Simulation summary

Al5NiSc3 (P-62m, hexagonal) | HSE06 | calculated Eg: 0.0 eV
C3CoNP2Sr3 (Pm, monoclinic) | r²SCAN | calculated Eg: 0.6 eV
Ga2RuY6(10-10) (P-62m, hexagonal), 20.0-Å-thick slab | HSE06 | calculated Eg: 0.0 eV
lithium tungstate-IV(100) (C2/c, monoclinic), 9.8-Å-thick slab | sX-LDA | calculated Eg: 4.9 eV; vs experiment: bulk Li2WO4 (R-3): optical gap = 3.5 eV (indirect-transition Tauc fit, Kubelka-Munk Tauc plot)
InSn2Te3 (P-3m1), (11-20) surface, 8.8 Å film | r²SCAN | calculated Eg: 0.3 eV
GaAl2As3 (Cmc21) | HLE17 | calculated Eg: 1.8 eV
Co7IrNi2 (C2/m, monoclinic) | r²SCAN | calculated Eg: 0.0 eV
vacancy-ordered double perovskite rubidium hexabromopalladate(110), 7.3-Å-thick slab | HSE06 | calculated Eg: 2.0 eV
IrRh2Zn3Zr3(10-10) (P-62m, hexagonal), 6.3-Å-thick slab | PBEsol | calculated Eg: 0.0 eV
N4NbO2TaY2 (C2, monoclinic) | HSE06 | calculated Eg: 2.0 eV
Ag2GeS4Sr (Pmn2_1, orthorhombic) | HSE06 | calculated Eg: 2.4 eV; vs experiment: Ag2GeS4Sr (tetragonal Ag2BaGeS4 type, I-42m): band gap = 1.73 eV (powder, diffuse reflectance)
Y3PdAg2 (P4/mmm), (110) surface, 7.5 Å film | HSE06 | calculated Eg: 0.0 eV
Pt3W(10-10) (P6_3/mmc, hexagonal), 9.5-Å-thick slab | HSE06 | calculated Eg: 0.0 eV
Al2SnTe (I-42d, tetragonal) | DD-r2SCANH | calculated Eg: 1.7 eV
rubidium hexafluorobismuthate (RbBiF6) (R-3, rhombohedral), (11-20) face, 15.7-Å-thick slab | PBEsol | calculated Eg: 3.1 eV
SeTi3(100) (I-4, tetragonal), 10.1-Å-thick slab | HSE06 | calculated Eg: 0.0 eV